Computed values

Formula	Space group	System	Method	Remark	Result	expt.
Zn4SSeTe2	I-42m	-	PET-MAD-S 1.6 (machine-learned potential)	-	volume 24.7 Å³ per atom	-
beta-MoGe2	I4/mmm	Mn substituting for Ge, 10% Mn	HSE06	-	density of states within about 0.4 eV of the Fermi level 0.222 states/eV per atom; spin polarisation near the Fermi level 49.85 %; net spin moment of the cell 3.29 μB; largest spin moment on one atom 4.216 μB	-
thortveitite-type lutetium pyrosilicate	-	tantalum substitutional on lutetium (Ta_Lu), dopant: Ta, 12.5%	DD-r²SCANH	-	computed widest gap near the Fermi level 4.473 eV; computed gap between filled and empty levels 3.403 eV; net spin moment of the cell 2 μB; largest spin moment on one atom 1.096 μB	undoped Lu2Si2O7 (C2/m): optical gap = 7.15 eV (10 K, exciton peak in synchrotron VUV luminescence excitation)
KYIn2Cl6	R3	Zr substituting for Y, 1 in 4	PBEsol	-	net spin moment of the cell 1 μB; largest spin moment on one atom 0.575 μB	-
hexagonal MgSc2N(11-20)	P6_3/mmc	8.0 Å slab	r2SCAN	-	work function 3.28 eV	-
orthorhombic MoCoP	Pnma	neutral molybdenum vacancy (V_Mo), 24 atoms per supercell	LDA	-	density of states within about 0.4 eV of the Fermi level 0.735 states/eV per atom	-
hexagonal WSTe	P-6m2	neutral interstitial hydrogen (H_i), 24 atoms per supercell	LDA	doubtful	net spin moment of the cell 0.011 μB; largest spin moment on one atom 0.002 μB	-
monoclinic Y3ZrIr8	Cm	neutral yttrium vacancy (V_Y) (next to 12 Ir, 1 Y and 3 Zr), 36-atom simulation cell, with respect to the elemental phases	r2SCAN	-	defect formation energy 3.32 eV	-
Sn2Ge3SeTe4	R3m	-	HISS	-	computed smallest direct gap 0.927 eV	-
Hf5TiCN5	Pm	neutral N vacancy (site 3 of 5), 24-atom cell, from the pure elements	r2SCAN	doubtful	defect formation energy 3.38 eV	-
hexagonal Mg3Hf3Zr	P6_3/m	neutral hafnium self-interstitial (Hf_i), 28 atoms per supercell	r2SCAN	-	largest shift of a host atom 2.776 Å	-
Mn3Ga	-	(10-10) film, ≈9 Å thick, Ga → In substitution at the outermost Ga sites	PBEsol	doubtful	net moment 0.37 μB per atom	-
orthorhombic La2IrAu3Ga4	C222	copper substitutional on gold (Cu_Au) (5-fold site), 1 out of 9	r2SCAN	-	substitution energy 0.67 eV	-
monoclinic In2Al5As6Sb	Cm	neutral arsenic antisite on the indium site (As_In) (next to 1 As and 3 Sb), 42 atoms per supercell	LDA	-	computed widest gap near the Fermi level 0.347 eV; computed gap between filled and empty levels 0.347 eV	-
orthorhombic In2AsSb	Pmc2_1	neutral interstitial oxygen (O_i), 32 atoms per supercell	r2SCAN	-	largest shift of a host atom 0.754 Å	-
cubic RhAsS(001)	P2_13	5.8 Å slab	PBEsol	-	electron affinity 4.69 eV	-
cubic V3Co	Pm-3n	rhenium substitutional on cobalt (Re_Co), 1 out of 8	r2SCAN	-	lattice constant a 4.640 Å; mean distance from the doped site to its 12 nearest neighbours 2.626 Å; change in volume per atom 1.569 %	-
M'-type yttrium tantalate	-	selenium substitutional on oxygen (Se_O) (4-fold site), dopant: Se, 6.25%	DD-r²SCANH	-	computed widest gap near the Fermi level 5.368 eV; computed gap between filled and empty levels 5.368 eV	YTaO4 (P2/c): optical gap = 5.1 eV (at an unstated temperature, from absorption and luminescence, on a powder)
orthorhombic La2Rh4NiAs3	C222	-	mBEEF	-	density of states within about 0.4 eV of the Fermi level 0.636 states/eV per atom; spin polarisation near the Fermi level -15.62 %; largest spin moment on one atom 0.695 μB	-
tetragonal Hf5Mn4Fe	P4/mmm	-	PBEsol	-	volume 15.2 Å³ per atom	-
hexagonal Sc2Fe3Al(10-10)	P6_3/mmc	4.3 Å slab	PBEsol	-	density of states within about 0.2 eV of the Fermi level 0.986 states/eV per atom; spin polarisation near the Fermi level -30.65 %; largest spin moment on one atom 2.280 μB	-
orthorhombic Ti5NbRu6	Immm	-	PET-MAD-S 1.6 (machine-learned potential)	-	volume 14.8 Å³ per atom	-
orthorhombic InGa2AlAs4	Pmm2	iron substitutional on gallium (Fe_Ga) (site 1 of 2), 1 out of 8	r²SCAN+rVV10	-	substitution energy 1.64 eV	-
monoclinic Ta2NbW4	Cm	neutral niobium antisite on the tantalum site (Nb_Ta) (14-fold site), 28-atom simulation cell, with respect to the elemental phases	OFR2	doubtful: it includes the strain energy of another functional's geometry	defect formation energy 0.02 eV	-